Calculated properties

Nb3MoRu2 intermetallic in Cmmm, No. 65 | LDA | density of states within about 0.2 eV of the Fermi level: 0.797 states/eV per atom
ordered Ba0.5Ca0.5CuAg in P-3m1, No. 164 | HSE06 | density of states within about 0.2 eV of the Fermi level: 0.261 states/eV per atom | shear modulus (Hill average): 15.35 GPa | Young's modulus (Hill average): 40.58 GPa | elastic constant C11: 71.86 GPa | elastic constant C12: 26.58 GPa | elastic constant C13: 33.41 GPa
TaTiNb4Si4 (tantalum titanium niobium silicide) in P4/m, No. 83, -0.5% biaxial strain parallel to (001) | rVV10 | density of states within about 0.2 eV of the Fermi level: 0.547 states/eV per atom
CeFeGe3 (cerium iron germanide) in I4mm, No. 107 | r2SCAN (remark: doubtful: the average over energy may be far from the value at the Fermi level itself, and can even change the other way) | density of states within about 0.2 eV of the Fermi level: 0.850 states/eV per atom
Mg3Ag2In intermetallic in P4/mmm, No. 123 | r2SCAN+SOC | density of states within about 0.2 eV of the Fermi level: 0.257 states/eV per atom
NbMo2Se2Te4 in P3m1, No. 156, P = 4.5 GPa | r2SCAN+SOC | density of states within about 0.2 eV of the Fermi level: 0.419 states/eV per atom
FeAl (iron monoaluminide) in Imma, No. 74, P = 6 GPa | r2SCAN+SOC (remark: doubtful: the cells may differ in a second way, such as a distortion that only some of them made, so their differences needn't come from the stated change) | density of states within about 0.2 eV of the Fermi level: 0.706 states/eV per atom | largest spin moment on one atom: 2.273 μB | largest orbital moment on one atom, in size: 0.059 μB; vs expt.: FeAl (Pm-3m) at ambient pressure: ordered moment = 0 μB (for Fe)
SnTe (stannous telluride) in Pnma, No. 62, P = 2 GPa | rVV10 | density of states within about 0.2 eV of the Fermi level: 0.030 states/eV per atom
CaRh2GeP in I4mm, No. 107, lattice parameters set to BaRh2GeP values | optB88-vdW | density of states within about 0.2 eV of the Fermi level: 0.373 states/eV per atom
CdSc2ZrO (cadmium scandium zirconium oxide) in P4/mmm, No. 123 | HSE06 | density of states within about 0.2 eV of the Fermi level: 0.429 states/eV per atom | shear modulus (Hill average): 72.99 GPa | Young's modulus (Hill average): 181.1 GPa | elastic constant C11: 197.5 GPa | elastic constant C12: 73.58 GPa | elastic constant C13: 68.92 GPa
VMo3 intermetallic in Fm-3m, No. 225, lattice parameters set to NbMo3 values | PBEsol | density of states within about 0.2 eV of the Fermi level: 0.556 states/eV per atom | mean Fermi velocity: 6.080 10⁵ m/s | Drude plasma energy (mean over directions): 7.106 eV | resistivity times mean free path, ρλ (mean over directions): 7.556 10⁻¹⁶ Ω m²
Nb4AuC2S in P-6m2, No. 187 | r2SCAN+D3(BJ) | density of states within about 0.2 eV of the Fermi level: 0.355 states/eV per atom
Pt5Au intermetallic in P4/mmm, No. 123, -1.2% biaxial strain parallel to (001) | WC | density of states within about 0.2 eV of the Fermi level: 1.468 states/eV per atom
Y3Li2Ag intermetallic in P4/mmm, No. 123 | WC | density of states within about 0.2 eV of the Fermi level: 0.983 states/eV per atom
Sn3SiGe4 in Cm | r2SCAN-L | density of states within about 0.2 eV of the Fermi level: 0.078 states/eV per atom
IrRh2Pt in I-4m2 | HSE06 | density of states within about 0.2 eV of the Fermi level: 0.959 states/eV per atom | mean Fermi velocity: 5.222 10⁵ m/s